Calculated properties

MACE-MPA-0 (machine-learned potential) run on LiInO in P4/mmm, neutral O vacancy defect, (001) biaxial strain ε = -1.5% (indexed on the ordered crystal's axes), 24 atoms per cell, elemental reference states finished: formation energy E_f = 2.2 eV
HSE06@PBE run on RbCs₃H₄ in Pm3̄m finished: computed energy band gap = 2.6 eV
PET-OMat-S (machine-learned potential) run on Ge(001) in P4₃2₁2, hydrogen-terminated film, 5.4 Å thick finished: surface formation energy with respect to the bulk and H₂ molecules = 0.341 J/m2
PBE+D3(BJ) run on BiInSe3 in R3m, sheet, 1 layer finished: cleavage energy E_cl = 0.4 J/m2
PET-MAD-S 1.6 (machine-learned potential) run on AlGaAs2 in P4/mmm finished: incompressibility = 84 GPa
PBE+D3(BJ) run on Zr₂S₃Se in P3m1 finished: lattice parameter a = 3.572 Å, lattice parameter c = 12.09 Å
DFT (LDA) run on rutile MgF2 in P42/mnm, S substituting for F, 1 in 16 (remark: doubtful: it includes the strain energy of another functional's geometry) finished: substitutional energy = 7.1 eV
DFT-PBEsol run on LiOsO3 in R-3c finished: DOS within ~0.4 eV of E_F = 0.542 states/eV per atom
DFT (LDA) run on PtTe in R3̄m, atomically thin sheet, 3 layers thick finished: DOS within ~0.2 eV of E_F = 0.484 states/eV per atom
HSE06+D3(BJ)-ATM run on ZnMg₃O₄(112̄0) in R3̄m, d_slab = 6.0 Å finished: EA = 2.8 eV
DFT-PBE run on TiZrSi₂ in Pmn2₁ finished: cell volume per atom = 16 Å3/atom
hybrid DFT (HSE06) run on brookite TiO2 in Pbca, (010) surface, 4.6 Å film finished: EA = 4.3 eV [expt.: TiO2 (phase not stated): electron affinity = 4.1 eV]
DFT-PBE run on CoCu2 in I4/mmm finished: wavenumber of the lowest-lying optical phonon at the Brillouin zone centre (negative if imaginary) = 141.3 1/cm
RPBE run on PbO, sheet finished: EA = 1.5 eV
DFT (LDA) run on Li₂Si(112̄0) in R3̄m, d_slab = 6.5 Å finished: DOS within ~0.2 eV of E_F = 0.249 states/eV per atom
PBE0@PBE run on cubic CdTe finished: computed energy band gap = 2.2 eV [expt.: band gap = 1.44 eV]
rVV10 run on BiSnSbTe₄ in R3̄m finished: enthalpy of formation = -0.2 eV atom⁻¹
DFT-PBEsol run on SnSiGeN₄ in P2₁/m finished: CBM effective mass = 0.28 m_0
BLYP run on ZrO₂(100) in P4₂/nmc, d_slab = 3.6 Å finished: EA = 2.5 eV [expt.: ZrO2 (phase not stated): electron affinity = 2.4 eV]
DFT-PBE run on Co2C in Pnnm, (001) surface, 5.7 Å film finished: E_vac − E_F = 5.1 eV
HSE06@PBE run on MoSSe, sheet finished: EA = 3.7 eV
PW91 run on NaInSe2 in R-3m, neutral H interstitial, 28-atom cell, from the pure elements (remark: doubtful: it includes the strain energy of another functional's geometry) finished: formation energy E_f = 1.3 eV
DFT-PBEsol run on In₂PSb in P4̄m2 finished: lattice parameter a = 4.379 Å, lattice parameter c = 6.215 Å
PBE+D3(BJ) run on CuZnAsBr in R3m, sheet, 4 layers finished: computed energy band gap = 0.0 eV